Simulation summary

Q: What does PBEsol give for Ir3Ag in P4/mmm, No. 123?
A: The second-order elastic constant C13 is 194.4 GPa, the second-order elastic constant C33 is 360.6 GPa, the second-order elastic constant C44 is 131.4 GPa, the polycrystalline Poisson's ratio ν (Hill average) is 0.287, the speed of sound (longitudinal, polycrystalline) is 4.875 km s⁻¹ and the aggregate shear-wave velocity VS is 2.666 km s⁻¹.

Task: estimate the PBEsol result for rock-salt lanthanum monophosphide in Fm-3m, No. 225 (at 4 GPa).
Answer: volume 25.5 A^3/atom
In the lab, LaP (Fm-3m) at ambient pressure shows a volume of 27.34 Å³/atom (diffraction).

Task: estimate the PBE result for VTaO4 in I-4m2, No. 119.
Answer: near-Fermi-level density of states (DOS, window half-width ≈ 0.2 eV) 0.460 states/eV per atom, near-EF spin polarization 90.34 % and largest local magnetic moment (spin contribution) 1.464 μB

Task: estimate the PBE result for GeSiO4 in I-4 (remark: doubtful: it includes the strain energy of another functional's geometry).
Answer: formation energy -2.10 eV per atom